YMn4Fe8 (space group Fmm2) by DFT (r2SCAN) -> mean atomic volume 13.8 Å3/atom
BeSbF5 (space group P1) by r2SCAN+rVV10 -> mean atomic volume 13.7 Å3/atom
SnKF5 (space group P6_3/mmc) by DFT-PBE -> mean atomic volume 35.9 Å3/atom
AlNaS2 (space group R-3m) by hybrid DFT (HSE06) -> mean atomic volume 17.9 Å3/atom
GdAg3Cl6 (space group R-3) by DFT-PBE -> mean atomic volume 45.4 Å3/atom
Ti2ScRbO6 (space group Cmcm) by DFT (r2SCAN) -> mean atomic volume 14.5 Å3/atom
pavonite (Bi3AgS5) by DFT-PBEsol -> mean atomic volume 24.0 Å3/atom; vs experiment: volume = 24.56 Å³/atom (293 K, diffraction)
MnTc2As (space group Fm-3m) by DFT (r2SCAN) -> mean atomic volume 13.5 Å3/atom